First-principles data

1. GeSiO<sub>4</sub> (I4<sub>1</sub>md, #109), (110) surface, 8.6 Å film: LDA (remark: doubtful: it includes the strain energy of another functional's geometry) surface energy per unit area 1.45 J/m2
2. Nb<sub>3</sub>SnSe<sub>8</sub>, two-dimensional crystal: PBEsol formation energy per atom -0.62 eV/atom
3. body-centered cubic elemental tantalum, neutral vacancy, 32-atom cell, from the pure elements: MACE-MPA-0 (machine-learned potential) E<sub>form</sub> 2.92 eV; vs expt.: Ta (bcc, Im-3m): vacancy formation energy = 2.8 eV
4. Pt<sub>2</sub>Ni<sub>3</sub> (C2/m, #12), (100) surface, 3.7 Å film: PBE workfunction 5.26 eV
5. ZrTiSi4 (Pm): PBEsol volume 15.1 Å³/atom
6. HfSn<sub>2</sub>Te<sub>3</sub>S<sub>2</sub>Se, two-dimensional crystal: r²SCAN electronic density of states near the Fermi level (within about 0.4 eV) 0.209 states/eV per atom
7. SnSSe (Imma): HSE06@PBE theoretical bandgap 1.10 eV; vs expt.: SnSSe (alloy, P-3m1): band gap = 1.59 eV (nanostructure, diffuse reflectance)
8. zincblende indium monoarsenide (F-43m, #216): PBEsol (remark: doubtful) G<sub>Hill</sub> 22.85 GPa, polycrystalline Young's modulus (Hill) 60.32 GPa, C<sub>11</sub> 76.40 GPa, C<sub>12</sub> 45.52 GPa, C<sub>44</sub> 29.72 GPa, Poisson's ratio (Hill) 0.320; vs expt.: shear modulus = 28 GPa, Young's modulus = 74 GPa, C11 = 83.3 GPa (cubic, 298 K), C12 = 45.26 GPa (single crystal, 293 K), C44 = 39.6 GPa (single crystal, 300 K), Poisson's ratio = 0.3